Simulation summary

Within SevenNet-l3i5 (machine-learned potential), Ni₂MgSn (#225) is found to have a polycrystalline longitudinal elastic wave velocity vl of 4.429 km/s, a transverse wave speed cT in a polycrystalline solid of 1.725 km/s and a Debye temperature (elastic) of 238.3 K.

2H-Si was studied in GFN1-xTB (tight binding), where its polycrystalline longitudinal elastic wave velocity vl equals 8.211 km/s, its transverse wave speed cT in a polycrystalline solid equals 4.603 km/s and its Debye temperature (elastic) equals 544.1 K. As measured, Si (Fd-3m) has a longitudinal speed of sound of 8.929 km/s (298 K, quasi-isotropic) and a transverse speed of sound of 5.35 km/s (298 K, isotropic average from elastic moduli). As measured, Si (diamond, Fd-3m) has a Debye temperature of 658 K.

beta-HgS was studied in GGA-PBE, where its polycrystalline longitudinal elastic wave velocity vl equals 3.156 km/s, its transverse wave speed cT in a polycrystalline solid equals 1.484 km/s and its Debye temperature (elastic) equals 165.7 K. Experimentally, HgS (cinnabar, P3121) has a longitudinal speed of sound of 2.4 km/s and a transverse speed of sound of 1.27 km/s. Experimentally, HgS (phase not stated) has a Debye temperature of 152 K (calorimetric, extrapolated to 0 K).

Within PET-OMat-S (machine-learned potential), TiCo (#221) (at the lattice parameters of TiOs) is found to have a polycrystalline longitudinal elastic wave velocity vl of 5.779 km/s, a transverse wave speed cT in a polycrystalline solid of 3.076 km/s and a Debye temperature (elastic) of 416.4 K. In experiments on unstrained TiCo (Pm-3m), the Debye temperature is 400 K (from elastic constants, quoted from Siethoff).

Within SevenNet-l3i5 (machine-learned potential), zincblende CdSe is found to have a polycrystalline longitudinal elastic wave velocity vl of 3.443 km/s, a transverse wave speed cT in a polycrystalline solid of 1.609 km/s and a Debye temperature (elastic) of 173.7 K. In the lab, CdSe (P63mc) shows a longitudinal speed of sound of 3.86 km/s (300 K) and a Debye temperature of 180 K. In the lab, CdSe (hexagonal, class 6mm, P63mc) shows a transverse speed of sound of 1540 m/s, or 1.54 km/s (piezoelectrically stiffened shear mode v4D).

CsBiO3 (Pm-3m) (on the lattice of RbBiO3) was studied in DFT-LDA, where its polycrystalline longitudinal elastic wave velocity vl equals 5.151 km/s, its transverse wave speed cT in a polycrystalline solid equals 3.035 km/s and its Debye temperature (elastic) equals 403.3 K.

rocksalt InN was studied in GGA-PBE, where its polycrystalline longitudinal elastic wave velocity vl equals 5.889 km/s, its transverse wave speed cT in a polycrystalline solid equals 3.398 km/s and its Debye temperature (elastic) equals 477.0 K. In the lab, InN (P63mc) shows a Debye temperature of 660 K (298 K).

β-CoAl (at the lattice parameters of CoFe) was studied in MACE-MPA-0 (machine-learned potential), where its polycrystalline longitudinal elastic wave velocity vl equals 7.376 km/s, its transverse wave speed cT in a polycrystalline solid equals 4.301 km/s and its Debye temperature (elastic) equals 626.4 K. Experimentally, unstrained CoAl (Pm-3m) has a Debye temperature of 630 K (calorimetric, adiabatic low-temperature calorimetry).